First-principles data

When the InGaNSb (11-20) surface (#156) (film thickness 3.9 Å) is calculated with r²SCAN, the CBM depth below vacuum is 3.4 eV.
We ran HSE06@PBE on the YSeH (11-20) surface (#187) (film thickness 5.7 Å) and found that its CBM depth below vacuum is 2.8 eV.
We ran rSCAN on a two-dimensional structure of 3R-tungsten disulfide (#160) (2 layers thick) (remark: doubtful) and found that its CBM depth below vacuum is 4.0 eV.
When a two-dimensional structure of Ga4Se3S (#8) (4 layers thick) is calculated with LDA (remark: doubtful), the CBM depth below vacuum is 4.1 eV.
When the (11-20) surface of In3NPAs (P3m1) (6.0 Å film) is calculated with GGA-PBE, the CBM depth below vacuum is 4.5 eV.
When the GaAl3As4 (010) surface (#8) (film thickness 8.0 Å) is calculated with LDA, the CBM depth below vacuum is 4.1 eV.
We ran LDA on the (010) surface of aluminum niobate (AlNbO4) (#65) (film thickness 12.9 Å) and found that its CBM depth below vacuum is 5.8 eV.
We ran GGA-PBE on the β-yttrium disilicate (110) surface (film thickness 16.3 Å) and found that its CBM depth below vacuum is 2.0 eV.
We ran PBE+D3(BJ) on the GeSnO4 (010) surface (#65) (film thickness 13.1 Å) and found that its CBM depth below vacuum is 6.4 eV.
When the (111) surface of C (Fd-3m) (16.4 Å film, hydrogen-capped) is calculated with r²SCAN, the CBM depth below vacuum is 0.4 eV.
When a two-dimensional structure of Mg3ICl5 (#157) (2 layers thick) is calculated with r2SCAN+rVV10, the CBM depth below vacuum is 1.9 eV.
When the (001) surface of cadmium chloride (CdCl2) (#58) (film thickness 7.8 Å) is calculated with r²SCAN, the CBM depth below vacuum is 4.6 eV.
When the Mg4ZnO5 (110) surface (#12) (film thickness 5.6 Å) is calculated with GGA-PBE, the CBM depth below vacuum is 3.4 eV.
We ran GGA-PBEsol on the (100) surface of HZO (HfZrO4) (#65) (film thickness 10.2 Å) and found that its CBM depth below vacuum is 4.4 eV.
We ran HSE06@PBE on a two-dimensional structure of SnHgSe2 (#8) (4 layers thick) and found that its CBM depth below vacuum is 4.7 eV.
We ran GGA-PBEsol on the beta-tin nitride (0001) surface (#176) (film thickness 8.6 Å) and found that its CBM depth below vacuum is 5.7 eV.
We ran GGA-PBEsol on the (100) surface of β-Ga2O3 (C2/m) (17.9 Å film) and found that its CBM depth below vacuum is 4.8 eV. As measured, it has an electron affinity of 4 eV (single crystal, (100) face, photoemission spectroscopy).
We ran GGA-PBE on the (11-20) surface of lanthanum yttrium oxide (LaYO3) (#156) (film thickness 3.8 Å) and found that its CBM depth below vacuum is 1.6 eV.
We ran HSE06@PBE on the (010) surface of GaAl2As3 (Imm2) (12.1 Å film) and found that its CBM depth below vacuum is 3.9 eV.
We ran GGA-PBEsol on the (111) surface of α-Sn (Fd-3m) (3.8 Å film, hydrogen-capped) and found that its CBM depth below vacuum is 4.2 eV.
When the (10-10) surface of HfC (P63mc) (9.8 Å film) is calculated with HSE (remark: doubtful: the step to a band edge, which was taken from another method's bands, may not hold here), the CBM depth below vacuum is 3.3 eV.
We ran TPSS on a two-dimensional structure of InGaSe2 and found that its CBM depth below vacuum is 4.3 eV.
When the wurtzite SiGe (11-20) surface (9.9 Å film with H-terminated surfaces) is calculated with GGA-PBEsol, the CBM depth below vacuum is 3.3 eV.
We ran GGA-PBEsol on the CdHgTe2 (11-20) surface (#156) (film thickness 9.2 Å) and found that its CBM depth below vacuum is 4.0 eV.
When the (010) surface of Ge2ScSbTe5 (Cm) (5.9 Å film) is calculated with r²SCAN, the CBM depth below vacuum is 3.6 eV.
We ran HSE06@PBE on the wurtzite cadmium sulfide (11-20) surface (film thickness 6.2 Å) and found that its CBM depth below vacuum is 3.8 eV. Measurements on CdS (P63mc) find an electron affinity of 4.5 eV (n-type).
When the (001) surface of yttrium niobate (YNbO4) (#4) (film thickness 5.3 Å) is calculated with GGA-PBE, the CBM depth below vacuum is 1.2 eV.
We ran LDA on the (001) surface of Ge (P43212) (10.5 Å film, hydrogen-capped) and found that its CBM depth below vacuum is 3.5 eV.
When the InAl2N2As (11-20) surface (#156) (film thickness 3.5 Å) is calculated with GGA-PBEsol, the CBM depth below vacuum is 3.8 eV.
When the (001) surface of ThGeO4 (I41/a) (5.7 Å film) is calculated with r2SCAN+D3(BJ)-ATM, the CBM depth below vacuum is 2.5 eV.
We ran PW91 on a neutral Te vacancy (VTe) (next to 2 Bi and 1 Sb) in a sheet of BiSbSeTe2 (20-atom simulation cell) (remark: doubtful) and found that its CBM depth below vacuum is 4.4 eV.
When the Li2TaNbO6 (11-20) surface (#148) (film thickness 10.3 Å) is calculated with AM05, the CBM depth below vacuum is 3.8 eV.